Computed values

DFT (PBE) run on CuAu-ordered Ga2PAs finished: calculated band-gap energy = 1.12 eV [measured: Ga2PAs (alloy, F-43m): band gap = 2.0 eV (300 K)]
HSE06@PBE run on MgZnO2 in P-6m2 finished: calculated band-gap energy = 3.00 eV [measured: Mg0.5Zn0.5O (alloy): band gap = 4.5 eV (film)]
PBE+D3(BJ) run on zinc-blende BP, -3% (111) biaxial strain finished: CBM effective mass = 0.36 m₀ [measured: unstrained BP (zincblende, F-43m): electron mass = 0.67 m_e (300 K)]
SCAN run on ZnO in F-43m, -4.5% axial strain in the [111] direction finished: mean atomic volume = 11.6 Å^3/atom [measured: unstrained ZnO (P63mc): volume = 11.90 Å³/atom (293 K, diffraction)]
PET-MAD-S 1.6 (machine-learned potential) run on cubic CaF2 finished: mean κ_lat (T = 300 K) = 8.443 W/m-K, mean κ_lat of the monoisotopic crystal at T = 300 K = 8.480 W/m-K [measured: thermal conductivity = 10 W/(m K) (fluorite, 273 K)]
DFT (PBEsol) run on L21 ZrCu2Al finished: bulk modulus K = 141 GPa
DFT-LDA run on alpha-GeTe in R3m finished: calculated minimum vertical band gap = 0.573 eV
DFT (PBEsol) run on antifluorite K2Te, +2% axial strain in the [001] direction finished: CBM effective mass = 0.29 m₀